MgNi21In6N7 in R-3 by r²SCAN → shear modulus G 73 GPa, E 196 GPa
cubic PtAsP in P2₁3, no. 198 by r²SCAN → ρ_calc 9.91 g/cm^3, decomposition energy (negative if stable) 17 meV per atom, atomisation energy per atom 4.65 eV atom⁻¹
monoclinic Sr₇Ge₂Te₃ in C2/m, no. 12 by r²SCAN+rVV10 → V/N 38.0 Å³/atom
TiSi2AsPS2 in Pnma, (100) surface by r²SCAN → surface energy per unit area 0.04 J m⁻²
CuMgPS4 in I-4, Ni on Cu's site by r²SCAN, against HSE06's band edges → EC − ED 2.36 eV, acceptor transition level relative to the valence band maximum 2.24 eV, deepest defect transition level, from the nearer of the VBM and CBM 1.03 eV, acceptor-related photoluminescence band maximum ħω_max 1.95 eV, classical capture barrier height in the configuration coordinate diagram 3.21 eV
orthorhombic GeS₂ in I2₁2₁2₁, no. 24 by r²SCAN+rVV10 → V/N 22.5 Å³/atom [lab value: GeS2 (I-42d): volume = 22.88 Å³/atom (diffraction)]
trigonal KMn₃Sb₄ in P3̄m1, no. 164 by r²SCAN → ρ_calc 5.59 g/cm^3, decomposition energy (negative if stable) 42 meV per atom, atomisation energy per atom 2.87 eV atom⁻¹, N(EF) 0.20 per eV per atom
monoclinic Na₂BeSiSe₄ in Pc, no. 7 by r²SCAN → DOS effective mass of electrons mde 1.81 m_e, valence-band DOS effective mass 1.68 m_e, minimum interband spacing to the next-higher band over near-edge electron states 0.00 eV, electron effective mass in the lightest direction 1.16 m_e, effective electron mass mn* in the direction of largest mass 2.05 m_e, energy of the lowest opposite-spin conduction state above the conduction band minimum 0.00 eV
rhombohedral Ir₃S₈ in R3̄, no. 148 by r²SCAN → incompressibility 124 GPa
triclinic K₄Co₂W₂N₇ in P1̄, no. 2 by r²SCAN → V/N 17.7 Å³/atom
triclinic Ag₁₁AlTcO₄(PO₄)₃ in P1, no. 1 by HSE → calculated minimum direct band gap 1.69 eV
hexagonal Nb₂Co₃Ge in P6₃/mmc, no. 194, (112̄2) facet by r²SCAN → surface energy per unit area 2.48 J m⁻²
cubic Tl₂MgO₄ in Fd3̄m, no. 227 by r²SCAN → formation enthalpy -1.32 eV atom⁻¹
FeCo4Al3 in P4/mmm by r²SCAN → formation enthalpy -0.44 eV atom⁻¹
orthorhombic Sr₂CaONF in Imm2, no. 44 by HSE → calculated minimum direct band gap 2.64 eV, calculated band gap with SOC 2.61 eV
LuRu2Si2 in I4/mmm by r²SCAN → spin polarization P of the electric current (P < 0 for minority spin) 0.00 %, smallest principal plasma frequency 4.35 eV, maximum plasma frequency over all directions 5.39 eV, ρλ product 13.1 10⁻¹⁶ Ω m², best-axis ρλ product 10.0 10⁻¹⁶ Ω m², resistivity scaling figure of merit ρ0 × λ (worst axis) 15.5 10⁻¹⁶ Ω m²
tetragonal LaMgGe in P4/nmm, no. 129 by r²SCAN → total magnetic moment per atom 0.28 Bohr magnetons per atom
trigonal AcZr₂N₃ in P3̄m1, no. 164 by r²SCAN → V/N 14.3 Å³/atom
monoclinic GeSi₂O₆ in C2, no. 5 by r²SCAN → calculated bandgap 5.58 eV
cubic ordered In₀.₂₅Ga₀.₇₅Sb in P4̄3m, no. 215 by r²SCAN+rVV10 → ρ_calc 5.62 g/cm^3, decomposition energy (negative if stable) 14 meV per atom, atomisation energy per atom 3.06 eV atom⁻¹
triclinic Li₄CaMg₂Si₂N₆ in P1̄, no. 2 by PBEsol ΔSCF, scaled to measurement → estimated E_abs (Ce³⁺, lowest 4f→5d) 1.95 eV
orthorhombic K₅DyO₄ in Pmmn, no. 59 by HSE → ρ_calc 3.15 g/cm^3, decomposition energy (negative if stable) 1 meV per atom
orthorhombic Cs₃InO₃ in Cmce, no. 64, (001) facet by RPBE (remark: relaxed again to a c axis 14% longer than its try's) → E_ads(H) from RPBE -0.41 eV
K2CuAs in Cmcm, Ni on Cu's site by the study of a defect (r²SCAN, along one configuration coordinate) → room-temperature linewidth of the acceptor emission band 0.27 eV, defect Huang-Rhys factor S 15.1
monoclinic Sm₄Cd₂PdPtO₁₂ in P2₁/c, no. 14 by r²SCAN (remark: 4f moments left out) → total magnetic moment per atom 0.00 Bohr magnetons per atom
K2Hf2O5 in C2/m by r²SCAN → shear modulus G 22 GPa, E 58 GPa
trigonal BaSr₂Mg₂Cu₂As₂P₂ in P3̄, no. 147, (0001) facet by r²SCAN → surface energy per unit area 0.71 J m⁻²
Mg3WO6 in R3 by r²SCAN, an upper bound → ferroelectric double-well depth 41.4 meV per atom, energy barrier for polarization reversal 68.5 meV per atom
tetragonal Rb₄KAu₂Br₃ in P4/mmm, no. 123 by r²SCAN+rVV10 → incompressibility 20 GPa
rhombohedral PbSn₂GeTe₄ in R3m, no. 160 by r²SCAN+rVV10 → formation enthalpy -0.26 eV atom⁻¹
HfW2O8 in P213 by HSE → calculated minimum direct band gap 5.54 eV, calculated band gap with SOC 5.40 eV
Ba16W7ReO39N in Cm by HSE → calculated bandgap 2.89 eV